Formula  Space group  Theory  E<sub>form</sub> [eV per atom]  measured
LaB<sub>5</sub>C<sub>3</sub>NH<sub>3</sub>  Cm  HSE06 hybrid DFT  -0.4  -
Ir<sub>4</sub>BeB<sub>3</sub>  I4/mcm  DFT (PBEsol)  -0.2  -
Ti<sub>2</sub>Co<sub>9</sub>Al  P4/mmm  r2SCAN meta-GGA  -0.2  -
GdBi<sub>23</sub>Se<sub>30</sub>S<sub>6</sub>  Cm  r²SCAN+rVV10  -0.4  -
Fe<sub>4</sub>Co<sub>5</sub>  I4/mmm  r2SCAN meta-GGA  -0.1  -
2H-WS<sub>2</sub>  P6<sub>3</sub>/mmc  r²SCAN+D4  -0.9  formation enthalpy = -259.4 kJ/mol (thermochemical tables)
Zr5Ag2Sb  I4/mcm  r²SCAN+rVV10  -0.2  -
Ta7PdTe  P4/nmm  rev-vdW-DF2  -0.1  -